DFT results

| compound | symmetry | lab value | theory | volume [Å³ per atom] |
|---|---|---|---|---|
| beta-Si$_3$N$_4$ | - | volume = 10.39 Å³/atom (200 K, diffraction) | PBEsol+D3(BJ) | 10.4 |
| rhombohedral Sc$_4$CoPd$_2$Zn | R$\bar{3}$m | - | DFT-PBEsol | 16.9 |
| triclinic MgBi$_2$F$_{12}$ | P$\bar{1}$ | - | rVV10 | 13.9 |
| monoclinic LiSnBr$_3$ | P2$_1$/m | - | DFT-PBEsol | 31.0 |
| monoclinic SnPb$_5$SeTe$_2$S$_3$ | Pm | - | DFT-r2SCAN | 30.9 |
| tetragonal La$_5$CoSn | P4/mmm | - | SevenNet-l3i5 (machine-learned potential) | 30.1 |
| rhombohedral BaNi$_2$Ge | R$\bar{3}$m | - | r²SCAN+rVV10 | 20.2 |
| Sc3PdGa2 | P4/mmm | - | DFT-HSE06 | 18.5 |
| B1 MgSe | - | - | PET-OMat-S (machine-learned potential) | 20.9 |
| rhombohedral KTaO$_3$ | R$\bar{3}$ | KTaO3 (Pm-3m): volume = 12.69 Å³/atom (298 K, diffraction) | PET-OMAD-S+D3(BJ) (machine-learned potential) | 14.6 |
| YbNi2B2C | I4/mmm | - | MACE-MPA-0 (machine-learned potential) | 10.9 |
| monoclinic Ba$_3$Zn$_2$SnPb$_3$ | Cm | - | DFT-PBEsol | 31.6 |
| MoCl3Br | Immm | - | rVV10 | 24.4 |
| orthorhombic LaPd$_2$Au | Pmma | - | MACE-MPA-0 (machine-learned potential) | 21.1 |
| CuNi5In2 | Amm2 | - | SevenNet-l3i5 (machine-learned potential) | 13.2 |
| orthorhombic NiCu$_5$ | Amm2 | - | EAM (force field) | 11.8 |